Computed values

Compound, Symmetry, Case, Functional, Remark, Result, experiment
NaSbF6 (sodium hexafluoroantimonate(V)), #225, -, GGA-PBEsol, doubtful, harmonic average of the effective mass of holes over crystal directions 5.300 m₀, -
BaCaTi2O6, #225, -, vdW-DF-cx, doubtful, harmonic average of the effective mass of holes over crystal directions 1.145 m₀, -
YAl3N4, #12, at the lattice parameters of YSc3N4, GGA-PBE, -, harmonic average of the effective mass of holes over crystal directions 0.404 m₀, -
ordered AlP0.25As0.75, #25, -, GGA-PBEsol, doubtful, harmonic average of the effective mass of holes over crystal directions 0.278 m₀, -
BaAl2HfO6, P4/mmm, -, LAK, -, harmonic average of the effective mass of holes over crystal directions 2.224 m₀, -
ordered W0.25Mo0.75Te2, #44, uniaxial [010] strain of +2.4%, rev-vdW-DF2, -, "harmonic average of the effective mass of holes over crystal directions 0.699 m₀; strain energy 1.619 meV/atom; uniaxial stress (+ tensile, − compressive) 0.883 GPa", -
Sr2TiGeO6, Fm-3m, -, LDA, doubtful, harmonic average of the effective mass of holes over crystal directions 1.079 m₀, -
ScInGa2O6, #156, -, WC, doubtful, harmonic average of the effective mass of holes over crystal directions 1.017 m₀, -
Sn4S2TeSe, #6, biaxially strained by -2.4% in the (001) plane, mBJ, -, harmonic average of the effective mass of holes over crystal directions 0.281 m₀, -
WSe2 (tungsten(IV) selenide), #194, at the lattice parameters of WS2, rVV10, -, harmonic average of the effective mass of holes over crystal directions 0.828 m₀; shear modulus (VRH average) 68.45 GPa; Young's modulus (Voigt–Reuss–Hill average) 171.2 GPa; single-crystal elastic constant C11 265.2 GPa; single-crystal elastic constant C12 65.30 GPa, "WSe2 (1H monolayer, P63/mmc): hole mass = 0.4 m_e (monolayer, doped, scanning SET compressibility); WSe2 (P63/mmc): Young's modulus = 258.6 GPa (monolayer)"
tetragonal BaTiO3, P4mm, +0.5% uniaxial strain along [100], optB86b-vdW, doubtful, harmonic average of the effective mass of holes over crystal directions 1.232 m₀, -
ordered W0.5Mo0.5O2, #8, -, LDA, -, harmonic average of the effective mass of holes over crystal directions 0.462 m₀, -
BaB2ZrO6, #148, biaxially strained by +2% in the (0001) plane, GGA-PBEsol, doubtful, harmonic average of the effective mass of holes over crystal directions 2.248 m₀, -
GeSn2N4, #11, -, LDA, doubtful, harmonic average of the effective mass of holes over crystal directions 6.748 m₀, -
TiSiC2, #156, P = 9 GPa, GGA-PBE, doubtful, harmonic average of the effective mass of holes over crystal directions 0.719 m₀, -
Si2GeO6, C2, +3.6% biaxial strain in the (001) plane, GGA-PBE, doubtful, harmonic average of the effective mass of holes over crystal directions 3.362 m₀, -
niningerite (magnesium sulphide), -, shear strain of +1.8% between the [001] and [110] directions, r²SCAN, -, harmonic average of the effective mass of holes over crystal directions 0.549 m₀; strain energy 1.071 meV/atom; shear stress 1.086 GPa, -
Zr3Si3N8, #146, biaxially strained by -1.5% in the (0001) plane, TPSS, -, harmonic average of the effective mass of holes over crystal directions 1.486 m₀, -
In8Te2Se5S, -, "sheet, +1.5% uniaxial strain in its plane, at right angles to a shortest lattice vector", GGA-PBEsol, -, harmonic average of the effective mass of holes over crystal directions 0.266 m₀; strain energy 1.138 meV/atom; uniaxial stress (tension positive) 0.704 N/m, -
ordered SnS1.75Se0.25, #160, biaxially strained by -0.8% in the (10-10) plane, LDA, doubtful, harmonic average of the effective mass of holes over crystal directions 0.732 m₀, -
Ga4Al4As7Sb, #6, uniaxial [001] strain of -3%, PBE+D4, -, harmonic average of the effective mass of holes over crystal directions 0.153 m₀, -
AsNbO4, Pnna, -, GGA-PBE, doubtful, harmonic average of the effective mass of holes over crystal directions 3.404 m₀, -
Hf2ZrO6, #164, -, GGA-PBE, -, harmonic average of the effective mass of holes over crystal directions 0.723 m₀, -
InGaSSe, -, "sheet, +1% biaxial strain in its plane", GGA-PBEsol, -, "harmonic average of the effective mass of holes over crystal directions 0.283 m₀; strain energy 1.346 meV/atom; average in-plane stress σ2D (+ tensile, − compressive) 0.799 N/m", -